Formula  Symmetry  Case  Functional  Remark  Calculated band gap [eV]  measured
In2TeS  No. 69  -  DFT-r2SCAN  -  0.2  -
NaLaTi2O6  Fm-3m  on the lattice of NaLaHf2O6  PW91  -  1.5  -
BiSbSTe2  -  isolated sheet, biaxial strain ε∥ = +0.5%  DFT (LDA)  doubtful: the k-points may have missed a band edge, or a crossing of bands  0.7  -
2H-carborundum  No. 186  under uniaxial strain of +1% in the [0001] direction  GW (G0W0 from PBE)  -  3.1  unstrained SiC (2H, P63mc): band gap = 3.3 eV (298 K, indirect, approximate)
PX-phase lead(II) titanate  -  -  PBE0  -  4.4  -
C (carbon)  No. 69  -  HSEsol  -  0.0  C (diamond, Fd-3m): band gap = 5.45 eV (298 K)
SnSi2Ge3  No. 44  under uniaxial strain of -0.5% in the [001] direction  HSE06@PBE  -  0.8  -
InGaSe2  P-6m2  -  r2SCAN+D3(BJ)  -  1.0  -
MnFeCoNi  No. 99  -  DFT-PBE  -  0.0  -
Al2CS  P3m1  -1.6% biaxial strain in the (11-20) plane  SCAN  doubtful: the k-points may have missed a band edge, or a crossing of bands  1.9  -
PtCu3Sn4  No. 10  biaxially strained by +1% in the (010) plane  DFT (LDA)  -  0.0  -
RbKCa2F6  Fm-3m  +2% uniaxial strain along [001]  HSE06@PBE  -  8.5  -
Pb6W2O10Br3Cl  No. 38  under uniaxial strain of +1% in the [001] direction  DFT-PBE  -  2.5  -
c-hafnium(IV) oxide  -  under 3 GPa  DFT-HSE06  -  5.4  HfO2 (monoclinic, P21/c) at ambient pressure: band gap = 5.7 eV
Mn2PAs  No. 31  biaxially strained by -1.5% in the (001) plane  DFT-PBEsol  -  0.0  -
BaSrRuTiO6  P42/mmc  -  DFT-HSE06  -  0.0  -
WMo2ReSe8  P-6m2  +1% biaxial strain in the (0001) plane  PBE+D3(BJ)  -  0.0  -
GaAl2N3  No. 164  -  mBJ  -  3.5  GaAl2N3 (alloy, P63mc): band gap = 4.87 eV (film, optical transmittance and reflectance)
KBiO2  No. 166  under 10 GPa  WC  -  0.9  -
Fe2SSe  No. 11  -  DFT-PBEsol  -  0.0  -
LiHS (lithium bisulfide)  No. 26  under uniaxial strain of -2% in the [010] direction  PBE+D3(BJ)  -  3.4  -
ZnO (zinc monoxide)  -  isolated sheet  DFT-r2SCAN  -  1.1  -
WRuN2  No. 156  -  HSEsol  -  0.0  -
WSTe  No. 187  under uniaxial strain of +3.6% in the [11-20] direction  DFT (LDA)  -  0.0  -